DFT results

## NbIBr3 in No. 5
HSE06 results
theoretical least direct gap: 1.32 eV

## CeSeSI2 in No. 12
HSE06 results
theoretical least direct gap: 1.62 eV

## Sm2BaO4 in No. 63
HSE06 results
remark: 4f levels left out
theoretical least direct gap: 4.21 eV

## LiNaCO3 in No. 1
HSE06 results
theoretical least direct gap: 6.65 eV

## Sn2CsBS6 in No. 1
HSE06 results
theoretical least direct gap: 3.06 eV

## IrSeI in No. 156
HSE06 results
theoretical least direct gap: 1.66 eV

## HSBr in No. 4
r²SCAN+D4 results
theoretical least direct gap: 2.31 eV

## Au3AgO4 in No. 2
HSE06 results
theoretical least direct gap: 1.72 eV

## Cs2P2S6 in No. 71
HSE06 results
theoretical least direct gap: 2.93 eV

## rhombohedral Al4C3
HSE06 results
theoretical least direct gap: 2.90 eV

## Pb2IBrF2 in P4mm
HSE06 results
theoretical least direct gap: 3.00 eV

## MgNiO2(OH)2 in P21/c
r²SCAN+rVV10 results
theoretical least direct gap: 0.95 eV

## RuLuO4 in No. 18
r2SCAN results
theoretical least direct gap: 0.53 eV

## V2RbO5 in No. 9
r²SCAN+U results
theoretical least direct gap: 1.85 eV

## TlSe-type InTlS2 in No. 140
r2SCAN results
theoretical least direct gap: 1.24 eV
experiment: InTlS2 (monoclinic layered, C2/c): smallest direct gap 2.28 eV (300 K, optical measurements)

## CoLi2H7 in No. 44
HSE06 results
theoretical least direct gap: 4.95 eV

## Na2C2O5 in No. 38
HSE06 results
theoretical least direct gap: 6.23 eV
density: 2.26 g/cm³

## Cd3Cu2P10 in No. 160
HSE06 results
theoretical least direct gap: 1.66 eV

## PbCd2O4 in Pbam
r2SCAN results
theoretical least direct gap: 0.41 eV

## AuLa4LiO8 in No. 65
PBE results
theoretical least direct gap: 1.70 eV

## Mg2NCl in No. 166
HSE06 results
theoretical least direct gap: 3.33 eV

## Cs3TaTe4 in I-43m
HSE06 results
theoretical least direct gap: 2.25 eV

## B5PSe2S2 in P3m1
HSE06 results
theoretical least direct gap: 3.30 eV

## TlLaZrS6 in Pmmm
HSE06 results
theoretical least direct gap: 1.29 eV

## ilmenite NbNaO3
HSE06 results
theoretical least direct gap: 5.66 eV
experiment: NbNaO3 (Pbcm): smallest direct gap 4.45 eV (295 K, spectroscopic ellipsometry)

## CoSO3·H2O in No. 14
r²SCAN+rVV10 results
theoretical least direct gap: 1.73 eV

## LiTaF6 in R-3
HSE06 results
theoretical least direct gap: 8.71 eV

## BeMnAlO4 in P21/c
r²SCAN+U results
theoretical least direct gap: 1.91 eV

## ScLiRb2Br6 in No. 225
r2SCAN results
theoretical least direct gap: 3.39 eV

## Be5B12 in R3m
r²SCANh results
theoretical least direct gap: 0.49 eV
density: 2.27 g/cm³

## RbBeSb in C2/m
HSE06 results
theoretical least direct gap: 1.47 eV

## BiAu2Cs5 in No. 12
PBE results
theoretical least direct gap: 0.56 eV